DFT results

SnSi2 [I-4m2] (under biaxial strain of +1.6% in the (110) plane, other dimensions fixed) was studied in HSE06 hybrid DFT, where its computed smallest direct gap equals 0.946 eV.
AlSrLiF6 [P312] was studied in HSE06@PBE, where its computed smallest direct gap equals 9.816 eV. Experiment gives AlSrLiF6 (P-31c) an optical gap of 10.4 eV (optical absorption edge).
wurtzite GaN [P63mc] (+1.5% biaxial strain in the (0001) plane, other dimensions held) was studied in HSE06@PBE, where its computed smallest direct gap equals 2.963 eV. Measurements on unstrained GaN (wurtzite, P63mc) find a band gap of 3.5 eV.
Within HSE06@PBE, ordered Mg0.5Zn0.5O [P3m1] (uniaxial [11-20] strain of -0.8%) is found to have a computed smallest direct gap of 3.450 eV. Experiment gives Mg0.5Zn0.5O (alloy, P63mc) a band gap of 4.5 eV (film).
AlInCu2O4 [P2/m] (under biaxial strain of -2.4% in the (001) plane, other dimensions fixed) was studied in DFT (PBE), where its computed smallest direct gap equals 1.167 eV.
AlGaIn2S6 [P-6m2] was studied in DFT (PBEsol), where its computed smallest direct gap equals 0.380 eV.
NbBiLi2O6 [R3] was studied in PBE0, where its computed smallest direct gap equals 3.797 eV.
Within HSE06@PBE, B1 ZnO (biaxial ε_∥ = +3%, (001) plane) is found to have a computed smallest direct gap of 3.124 eV. Measurements on unstrained ZnO (P63mc) find a band gap of 3.37 eV (powder, 10 K, photoluminescence).
Within HSE06@PBE, ZrCdO3 [R3c] (uniaxial [1-100] strain of +3%) is found to have a computed smallest direct gap of 4.038 eV.
Within HSE06@PBE, ordered ZnS0.5Se0.5 [P3m1] (uniaxial ε_[0001] = +1%, ε_⊥ = 0) is found to have a computed smallest direct gap of 2.417 eV.
Within GW (G₀W₀@PBE), AgCuCl2 [P-4m2] is found to have a computed smallest direct gap of 1.232 eV.
Within DFT (PBE), a free-standing 2D crystal of Ga2AlSb3Se9 is found to have a computed smallest direct gap of 0.795 eV.
Within SCAN, ordered CdS0.6Se0.4 [R3m] is found to have a computed smallest direct gap of 1.057 eV.
luzonite-type InGa3P4 [P-43m] was studied in HSEsol, where its computed smallest direct gap equals 2.018 eV.
Within HSE06@PBE, vacancy-ordered double perovskite Cs2PbCl6 [Fm-3m] is found to have a computed smallest direct gap of 2.553 eV.
Within GW (G₀W₀@PBE), rock-salt CsBr [Fm-3m] is found to have a computed smallest direct gap of 6.977 eV. Experiment gives CsBr (Pm-3m) a band gap of 7.3 eV.
Within HSE06+D3(BJ)-ATM, eitelite MgNa2C2O6 (pressurized to 7.5 GPa) is found to have a computed smallest direct gap of 6.796 eV.
Within HSE06@PBE, CsK3Se6 [Cm] is found to have a computed smallest direct gap of 1.560 eV.
Sn2TiSSe5 [P3m1] (uniaxial [11-20] strain of +1.5%) was studied in r²SCAN+D3(BJ), where its computed smallest direct gap equals 0.417 eV.
β-quartz SiO2 was studied in r2SCAN meta-GGA, where its computed smallest direct gap equals 6.489 eV. Measurements on SiO2 (P42/mnm) find an optical gap of 8.75 eV (single crystal, 290 K, optical absorption threshold).
Within r2SCAN meta-GGA, KCaZrTaO6 [F-43m] is found to have a computed smallest direct gap of 3.244 eV.
Within DFT-LDA, W2CdBaO8 [I-4] is found to have a computed smallest direct gap of 2.701 eV.
Ga4SrBaTe8 [C2] (uniaxial [001] strain of +1.5%) was studied in HSE06@PBE, where its computed smallest direct gap equals 1.266 eV.
Within HSE06@PBE, laffittite (HgAgAsS3) is found to have a computed smallest direct gap of 2.226 eV. As measured, it has a band gap of 1.9 eV (powder).
Within HSE06@PBE, Sn3N4 [P31c] is found to have a computed smallest direct gap of 1.461 eV. Measurements on Sn3N4 (Fd-3m) find a band gap of 1.6 eV (powder, soft X-ray absorption and emission spectroscopy).
Within LAK, ZrSi3O8 [P-4m2] (fixed GeSi3O8 cell) is found to have a computed smallest direct gap of 4.855 eV.
Within HSE06@PBE, Be2Na2O3 [P21/c] is found to have a computed smallest direct gap of 6.183 eV.
Within DFT (PBEsol), ordered Zr0.5Ti0.5O2 [P-3m1] (remark: doubtful) is found to have a computed smallest direct gap of 3.516 eV. Experiment gives Zr0.5Ti0.5O2 (alloy, Pbcn) a band gap of 3.65 eV (diffuse reflectance at room temperature).
beta-CuI [P63mc] was studied in PBE0, where its computed smallest direct gap equals 2.903 eV. Measurements on CuI (F-43m) find a band gap of 2.95 eV.
ordered Hf0.5Ti0.5O2 [I-4m2] (under biaxial strain of +2.4% in the (001) plane, other dimensions fixed) was studied in HSEsol, where its computed smallest direct gap equals 3.854 eV.
PbZnSSe [P3m1] was studied in DFT (PBE), where its computed smallest direct gap equals 1.562 eV.
ordered Sc0.5Al0.5N [R-3m] (uniaxial ε_[11-20] = +3%, ε_⊥ = 0) was studied in DFT (PBEsol), where its computed smallest direct gap equals 2.504 eV.